DFT results

Compound & Symmetry & System & measured & Theory & Mean atomic volume [Å^3/atom] \\
\hline
hafnium iron silicide Hf₂FeSi₂ & C2/m & - & - & r²SCAN+rVV10 & 15.5 \\
zirconium tin selenide ZrSnSe₃ & Pnma & - & - & HSE06+D3 & 25.2 \\
vulcanite CuTe & - & - & volume 21.37 Å³/atom (diffraction) & rev-vdW-DF2 & 22.7 \\
Zr₈Pd₃Ag intermetallic & P4/mmm & - & - & r2SCAN & 20.4 \\
T2-Al₂MgC₂ & - & - & volume 11.49 Å³/atom (298 K, diffraction) & r²SCANh & 11.3 \\
platinum gallium selenide PtGaSe & Pca2₁ & - & - & r2SCAN & 18.9 \\
calcium cadmium sulfide Ca₂CdS₃ & Fdd2 & - & - & r2SCAN & 29.1 \\
TiV₆W₅ intermetallic & Immm & - & - & r2SCAN & 14.5 \\
Sr₂SiS₄ & Pnma & - & - & r2SCAN & 28.1 \\
ErInB₂O₆ & R-3 & - & - & r2SCAN & 11.0 \\
Ag2BiGa2Al7S16 & C2 & - & - & HSE06 & 22.8 \\
V₄₀Si₁₀C₂₁ & Amm2 & without spin polarization & - & r2SCAN & 10.8 \\